Simulation summary

Experimentally, AsB (F-43m) has a volume of 13.63 Å³/atom (diffraction). With GGA-PBEsol, we obtain for cubic AsB in F-43m a volume of 14 Å³/atom.
With revPBE, we obtain for ordered Cd0.8Hg0.2Te in R3m a volume of 38 Å³/atom.
When unstrained TeO2 (P212121) is measured, the volume is 15.23 Å³/atom (diffraction). Calculations on gamma-TeO2 in P212121 (+1.5% biaxial strain in the (001) plane) with MACE-MPA-0 (machine-learned potential) yield a volume of 17 Å³/atom.
Calculations on GeO4Ti in R-3m with r²SCAN yield a volume of 23 Å³/atom.
Calculations on La2Sc2Si3 in P-6m2 with PET-OMAD-S (machine-learned potential) yield a volume of 28 Å³/atom.
As measured, unstrained HfO2 (P21/c) has a volume of 11.53 Å³/atom (diffraction). Calculations on HfO2 in P42/nmc (+0.8% uniaxial strain along [100]) with MACE-MPA-0 (machine-learned potential) yield a volume of 11 Å³/atom.
As measured, Co (P63/mmc) at ambient pressure has a volume of 11.07 Å³/atom (diffraction). Calculations on alpha-Co in P63/mmc (at 15 GPa) with PET-OMat-S (machine-learned potential) yield a volume of 10 Å³/atom.
With GGA-PBEsol, we obtain for TaNb3N4 in Pmm2 a volume of 11 Å³/atom.
Calculations on N5NbZr4 in R-3m with GGA-PBEsol yield a volume of 12 Å³/atom.
With rev-vdW-DF2, we obtain for GeSb2Te4 in R3m a volume of 31 Å³/atom.
With PBE+D3(BJ), we obtain for ordered CoS0.5Se0.5 in P4mm a volume of 16 Å³/atom.
Calculations on Fe2PbSn in P-6m2 with MACE-MPA-0 (machine-learned potential) yield a volume of 19 Å³/atom.